## YScIn2N4 (C2)
LDA results
electron effective mass: 0.12 electron masses

## cubic Ag₂S (silver sulphide) (Fm-3m)
PBE+D3(BJ) results
remark: doubtful
lowest optical phonon at the zone centre (negative if imaginary): 44.58 cm⁻¹

## tetragonal LiNaS₄Sc₂ (P4/mmm)
PET-OMAD-S (machine-learned potential) results
volume: 17.7 Å³ per atom

## monoclinic GeN₄Si₂ (Pm), biaxially strained by -2% in the (100) plane
PET-OMat-S (machine-learned potential) results
volume: 11.0 Å³ per atom

## orthorhombic ordered TiGa₀.₅Al₀.₅ (Pmm2), -1.5% strain applied along the [100] axis
LDA results
longest distance from Ti to its first shell of neighbours: 2.803 Å
mean transverse strain: 0.400 %

## Fe3Co (Cmmm), -0.75% uniaxial strain along [001]
LDA results
density of states within about 0.2 eV of the Fermi level: 1.373 states/eV per atom
mean Fermi velocity: 2.708 10⁵ m/s
spin polarisation near the Fermi level: -7.58 %
largest spin moment on one atom: 2.106 μB
energy relative to the unstrained cell: 0.609 meV/atom
uniaxial stress, positive in tension: -1.967 GPa

## monoclinic C₄Ta₂TiV (C2/m), +1.2% strain applied along the [010] axis
PBEsol results
density of states within about 0.2 eV of the Fermi level: 0.416 states/eV per atom
energy relative to the unstrained cell: 2.173 meV/atom
uniaxial stress, positive in tension: 5.959 GPa

## cubic CoFe (Pm-3m)
PBEsol results
density of states within about 0.2 eV of the Fermi level: 0.753 states/eV per atom
spin polarisation near the Fermi level: -64.45 %
largest spin moment on one atom: 2.675 μB
experiment: ordered moment 2.9 μB (for Fe, ordered alloy, neutron diffraction and magnetometer)

## rock-salt cadmium sulphide
LDA results
volume: 19.5 Å³ per atom
experiment: CdS (F-43m): volume 24.81 Å³/atom (diffraction)

## rhombohedral Al₂CoCu (R3m)
EAM (force field) results
remark: doubtful: it relaxed to a cell whose proportions differ from the given one's by over 8%
shear modulus (Hill average): 34.79 GPa
Young's modulus (Hill average): 92.20 GPa
elastic constant C11: 138.1 GPa
elastic constant C12: 63.05 GPa
elastic constant C13: 57.95 GPa
elastic constant C33: 158.3 GPa

## tetragonal Ba₂O₆SnZr (P4/mmm)
HSE06@PBE results
calculated smallest direct gap: 4.358 eV
experiment: BaZr0.5Sn0.5O3 (alloy, Pm-3m): band gap 4.2 eV (UV-vis diffuse reflectance at room temperature)

## orthorhombic AgAsClIn (I2₁2₁2₁), biaxially strained by -1.5% in the (001) plane
PBEsol results
longest distance from Cl to its first shell of neighbours: 2.774 Å

## tetragonal Au₄ClN (I-4m2)
PET-OMAD-S (machine-learned potential) results
volume: 17.7 Å³ per atom

## cubic NaMnF₃ (sodium manganese trifluoride) (Pm-3m)
PBEsol results
remark: not the ground state
calculated band gap: 0.00 eV

## Sc3Ga2N5 (R-3m)
PET-OMat-S+D3(BJ) (machine-learned potential) results
volume: 10.6 Å³ per atom

## monoclinic Cr₃Ni₂O₁₄Sr₅ (C2/m)
PBE+U results
formation energy: -2.30 eV per atom